When the ordered SnS0.5Se0.5(11-20) surface in R-3m, No. 166 (8.3 Å thick film) is calculated with optB88-vdW, the conduction band minimum below the vacuum level is 3.85 eV.

When a sheet of InS in P63/mmc (2 layers) is calculated with DFT (LDA), the conduction band minimum below the vacuum level is 5.09 eV.

When HfO2 (phase not stated) is measured, the electron affinity is 2.7 eV. We ran DFT (r2SCAN) on the anatase hafnium oxide(001) surface (13.1 Å thick film) and found that its conduction band minimum below the vacuum level is 2.03 eV.

We ran DFT-PBEsol on an As_P⁰ center (site 3 of 3) in a sheet of AsP (36-atom simulation cell) and found that its conduction band minimum below the vacuum level is 4.02 eV.

When a two-dimensional (2D) nanosheet of HfS6Se2Sn3 is calculated with HSE06@PBE, the conduction band minimum below the vacuum level is 5.55 eV.

When a two-dimensional (2D) nanosheet of skippenite (Bi2Se2Te) (number of layers: 2) is calculated with PBE0@PBE, the conduction band minimum below the vacuum level is 4.37 eV.

When the C3Si5(010) surface in Cm, No. 8 (6.4 Å thick film) is calculated with DFT (r2SCAN), the conduction band minimum below the vacuum level is 4.87 eV.

When a sheet of Hf3S3Te2Se in P31m (1 layer) is calculated with DFT (LDA) (remark: doubtful), the conduction band minimum below the vacuum level is 5.00 eV.

As measured, SiO2 (phase not stated) has an electron affinity of 0.9 eV. We ran DFT (r2SCAN) on the alpha-cristobalite silica(001) surface (12.0 Å thick film) and found that its conduction band minimum below the vacuum level is 3.80 eV.

When the (100) surface of NaNO2 in Imm2 (3.5 Å film) is calculated with HSE06@PBE, the conduction band minimum below the vacuum level is 2.24 eV.

When the (100) surface of Ga2O3 (C2/m) is measured, the electron affinity is 4 eV (single crystal, (100) face, photoemission spectroscopy). When the β-gallium oxide(100) surface in C2/m, No. 12 (18.2 Å thick film) is calculated with DFT-PBE, the conduction band minimum below the vacuum level is 5.05 eV.

We ran DFT (LDA) on the ordered Sc0.5Al0.5N(11-20) surface in P3m1, No. 156 (6.7 Å thick film) and found that its conduction band minimum below the vacuum level is 2.16 eV.